Computed values

B3P2Sb [P-4m2] by PET-MAD-S 1.6 (machine-learned potential) => mean atomic volume 13.6 Å3/atom
rhombohedral Al2Ga2P3Sb [No. 160] by DFT (r2SCAN) => mean atomic volume 22.4 Å3/atom
tetragonal Ge2V [No. 139] by hybrid DFT (HSE06) => mean atomic volume 14.3 Å3/atom
monoclinic Al3Ru2Ti [No. 6] by PET-MAD-S 1.6 (machine-learned potential) => mean atomic volume 14.7 Å3/atom
trigonal Au3RbTe2 [No. 164] by DFT (r2SCAN) => mean atomic volume 34.1 Å3/atom
monoclinic Al2CaGe2 [No. 12] by hybrid DFT (HSE06) => mean atomic volume 21.7 Å3/atom; vs expt.: Al2CaGe2 (P-3m1): volume 21.68 Å³/atom (293 K, diffraction)
CsCl-type LiPd [No. 221], +3% isotropic strain within the (111) plane by PET-MAD-S 1.6 (machine-learned potential) => mean atomic volume 13.6 Å3/atom; vs expt.: unstrained LiPd (Pm-3m): volume 13.31 Å³/atom (diffraction)
rhombohedral CdSe2Zn [No. 160], +2% isotropic strain within the (0001) plane by SevenNet-l3i5 (machine-learned potential) => mean atomic volume 27.4 Å3/atom